Calculated properties

Q: What does GGA-PBEsol give for K3AuGe4(100) (space group Pmmn, no. 59) (t_film = 16.4 Å)?
A: The surface energy σ is 0.35 J/m^2.

Task: estimate the GGA-PBEsol result for a neutral N interstitial defect in NiAl7 (space group C2/m, no. 12) (supercell size: 32 atoms).
Answer: density of states N(E) averaged over approximately EF ± 0.4 eV 0.361 states/eV per atom

Q: What does PET-OMAD-S (machine-learned potential) give for a 2D form of TaSn2S3Se3 (space group Cm, no. 8) (number of layers: 1) (remark: doubtful: it includes the strain energy of another functional's geometry)?
A: The formation enthalpy is -0.53 eV/atom.

Q: What does GGA-PBE give for RbPb2PBr2 (space group P-6m2)?
A: The theoretical maximum bandgap in the neighbourhood of the Fermi energy is 0.278 eV and the theoretical highest occupied to lowest unoccupied eigenvalue gap is 0.278 eV.

Q: What does GGA-PBEsol give for wurtzite SiC(10-10) (H-terminated 10.7 Å slab)?
A: The conduction band minimum below the vacuum level is 2.35 eV.

Q: What does DFT-LDA give for a 2D form of Bi2OS2 (space group P4/nmm, no. 129) (2 layers thick)?
A: The cleavage energy is 0.62 J/m^2.

Q: What does PET-OMat-S (machine-learned potential) give for PdAuSn8 (space group C222)?
A: The lowest optical phonon frequency at Γ (imaginary shown as negative) is 34.44 cm⁻¹.

Task: estimate the GGA-PBE result for rutile CrO2(100) (space group P4_2/mnm, no. 136) (t_film = 4.4 Å).
Answer: surface energy σ 0.86 J/m^2

Task: estimate the HSE result for HfZr2SnO8 (space group P-1) (remark: doubtful: it includes the strain energy of another functional's geometry).
Answer: ΔE_mix vs. C2/m HfZr3O8 and C2/m HfSn3O8 11.96 meV atom⁻¹

Task: estimate the PBE+D3(BJ) result for a Sb atom occupying a Te lattice site (next to 3 W) in NbWSe3Te (space group Pm, no. 6) (1 out of 4).
Answer: substitutional energy 1.20 eV

Q: What does PBEsol+D3(BJ) give for MgZn3O4 (space group I222) (under -1.5% of biaxial strain in the (100) plane)?
A: The theoretical maximum bandgap in the neighbourhood of the Fermi energy is 1.172 eV and the theoretical highest occupied to lowest unoccupied eigenvalue gap is 1.172 eV.
When MgZn3O4 (alloy, P63mc) is measured, the band gap is 3.83 eV (film, optical absorption).

Task: estimate the HSE03 result for a Nb atom occupying a Ti lattice site in ordered Zr0.5Ti0.5O2 (space group C2/m, no. 12) (1 out of 6).
Answer: theoretical maximum bandgap in the neighbourhood of the Fermi energy 4.059 eV, theoretical highest occupied to lowest unoccupied eigenvalue gap 0.306 eV, total magnetization of the cell 1 Bohr magnetons and largest atomic spin magnetic moment 0.427 Bohr magnetons
Experimentally, undoped Zr0.5Ti0.5O2 (alloy, Pbcn) has a band gap of 3.65 eV (diffuse reflectance at room temperature).

Task: estimate the r²SCAN result for ScHfCu2 (space group P4/mmm, no. 123).
Answer: mean atomic volume 16.9 Å³/atom

Task: estimate the GFN1-xTB (tight binding) result for In2AlGaP3As (space group Cm, no. 8).
Answer: mean atomic volume 23.9 Å³/atom

Q: What does r²SCAN give for Li4Zn4As3P (space group P-43m)?
A: The directionally averaged hole effective mass (harmonic mean) is 0.190 m₀.

Q: What does r²SCAN give for MoN(10-10) (space group P6_3/mmc, no. 194) (t_film = 7.4 Å)?
A: The electron work function is 4.75 eV.
When MoN (phase not stated) is measured, the work function is 5.33 eV (capacitor top electrode material).

Q: What does GGA-PBE give for a 2D form of HfSn2S6 (space group R-3, no. 148) (number of layers: 1) (remark: doubtful: it includes the strain energy of another functional's geometry)?
A: The formation enthalpy is -0.73 eV/atom.

Task: estimate the GGA-PBE result for Sr2MgMoO6 (space group I4/m, no. 87).
Answer: lattice parameter a 5.611 Å and lattice parameter c 8.033 Å
When it is measured, a = 5.571, c = 7.923 Å (298 K, neutron powder diffraction).

Q: What does GGA-PBEsol give for MgBC (space group P-6m2, no. 187)?
A: The formation enthalpy is -0.02 eV/atom.

Task: estimate the HSE06@PBE result for Pb2SnS2Se (space group P3m1, no. 156).
Answer: theoretical maximum bandgap in the neighbourhood of the Fermi energy 0.476 eV and theoretical highest occupied to lowest unoccupied eigenvalue gap 0.476 eV

Q: What does DFT-LDA give for 4H-Ge(0001) (H-terminated 13.3 Å slab)?
A: The conduction band minimum below the vacuum level is 4.26 eV.

Task: estimate the GGA-PBEsol result for ordered PdSe0.75S1.25 (space group R3, no. 146).
Answer: density of states N(E) averaged over approximately EF ± 0.4 eV 0.574 states/eV per atom

Task: estimate the DFT-LDA result for a neutral Mg vacancy (site 1 of 3) in MgSnO2 (space group Pm) (24-atom cell, from the pure elements) (remark: doubtful: it includes the strain energy of another functional's geometry).
Answer: E_f 5.50 eV

Q: What does DFT-LDA give for a (110) thin film of NaBi (~7 Å thick ({100} of the parent cubic lattice), outermost Na replaced by Pb) (remark: doubtful)?
A: The density of states N(E) averaged over approximately EF ± 0.2 eV is 0.581 states/eV per atom.

Task: estimate the GGA-PBE result for a neutral H interstitial defect in Zn6S5Se (space group Cm, no. 8) (24-atom simulation cell, with respect to the elemental phases).
Answer: E_f 2.39 eV

Task: estimate the r²SCAN result for alpha-TiO(010) (t_film = 6.1 Å).
Answer: electron work function 2.72 eV
When TiO (phase not stated) is measured, the work function is 4.7 eV (photoemission spectroscopy).

Q: What does RPBE give for GaAlO3 (space group R-3)?
A: The theoretical bandgap is 3.84 eV.
When GaAlO3 (alloy, R-3c) is measured, the band gap is 6.45 eV (film, XPS energy-loss onset).

Task: estimate the GGA-PBEsol result for In2GaAl2P5(010) (space group Cm, no. 8) (t_film = 6.0 Å).
Answer: conduction band minimum below the vacuum level 4.83 eV

Q: What does GLLB-SC give for a (110) thin film of GaP (thickness t ≈ 12 Å)?
A: The theoretical direct band gap is 2.661 eV.

Q: What does r²SCAN+SOC give for a Zr atom occupying a Ta lattice site in TiTaNb2N4 (space group P3m1, no. 156) (1 out of 4)?
A: The density of states N(E) averaged over approximately EF ± 0.4 eV is 0.306 states/eV per atom.

Q: What does PET-OMat-S (machine-learned potential) give for Co2PBr(11-20) (space group P-6m2, no. 187) (t_film = 8.1 Å)?
A: The surface energy σ is 0.59 J/m^2.

Q: What does r²SCAN give for a 2D form of ordered GeS0.5Se0.5 (space group Pmc2_1, no. 26) (number of layers: 1) (remark: doubtful: it includes the strain energy of another functional's geometry)?
A: The cleavage energy is 0.25 J/m^2.